DFT results

We ran GGA-PBE on BaCd2Sb2 (P-3m1) and found that its formation energy per atom is -0.55 eV per atom.

We ran r²SCAN on Hg incorporated on the In sublattice (Hg_In) in ε-indium sulfide (1 out of 12) (remark: doubtful: it includes the strain energy of another functional's geometry) and found that its substitution energy E_sub is 2.77 eV.

We ran GGA-PBEsol on Cs2Ag4Cl4IBr (Pm) and found that its bulk elastic modulus is 10 GPa.

When Ga incorporated on the Zn sublattice (Ga_Zn) (site 2 of 2) in CdMgO4Zn2 (Pm) (1 out of 8) is calculated with PBE+D3(BJ), the calculated widest band gap in the vicinity of the Fermi level is 0.802 eV and the calculated E_LUMO − E_HOMO is 0.000 eV.

We ran PET-OMat-S (machine-learned potential) on In substituting for Ge (site 1 of 2) in SnGe3Se8 (P-4) (1 in 6) (remark: doubtful: it relaxed to a cell whose proportions differ from the given one's by over 8%) and found that its substitution energy E_sub is 0.02 eV.

When monoclinic yttrium niobate is calculated with PET-OMAD-S+D3(BJ) (machine-learned potential), the volume is 11.8 Å^3/atom. Measurements on it find a volume of 12.22 Å³/atom (diffraction).

When a neutral W vacancy (site 2 of 3) in W3MoS4Te4 (P3m1) (36-atom cell, from the pure elements) is calculated with SevenNet-l3i5+D3(BJ) (machine-learned potential), the defect formation energy is 2.29 eV.

When dhcp cobalt (0001) (P63/mmc) (t_film = 13.9 Å) is calculated with MACE-MPA-0 (machine-learned potential), the surface energy γ is 2.24 J m⁻². Experiment gives Co (Fm-3m) a mean surface energy of 2.282 J/m² (high temperature, near melting point).

When a neutral C vacancy (site 2 of 2) in Si5C4Ge (Cm) (30-atom cell) is calculated with GGA-PBE, the avg. 1NN radial relaxation around the defect (+ outward, − inward) is -0.064 Å and the maximum host-atom displacement is 0.457 Å.

When Sn incorporated on the Ti sublattice (Sn_Ti) in MAX-phase AlNTi2 (1 out of 16) is calculated with PET-OMAD-S (machine-learned potential), the substitution energy E_sub is 3.96 eV.

We ran GGA-PBE on trirutile-type magnesium tantalate (001) (t_film = 4.6 Å) and found that its CBM depth below vacuum is 5.80 eV.

When Hg incorporated on the B sublattice (Hg_B) (site 2 of 2) in AlB3N4 (P-4m2) (16.7% Hg doping) is calculated with PBE+D3(BJ) (remark: doubtful: the moment doesn't fit the electron count, so bands are partly filled on this k-mesh), the net spin magnetic moment per cell is 0.566 μ_B and the largest on-site spin moment is 0.128 μ_B.

When BaPtSb (11-20) (P-6m2) (t_film = 6.8 Å) is calculated with GGA-PBE, the WF is 3.36 eV.

We ran GGA-PBEsol on Ag2GeLa6S14Si (P3) and found that its CBM effective mass is 0.95 m_0.

We ran GGA-PBE on C3PbSi2 (100) (Imm2) (t_film = 4.9 Å) and found that its WF is 4.54 eV.

When K incorporated on the Ba sublattice (K_Ba) in barium calcium tungstate (I4/m) (1 out of 6) is calculated with r²SCAN, the unit-cell parameter a is 5.937 Å, the length of lattice vector c is 8.429 Å, the average distance from the dopant site to its 12 nearest neighbors is 3.017 Å and the ΔV/V (per-atom volumes) is 0.175 %.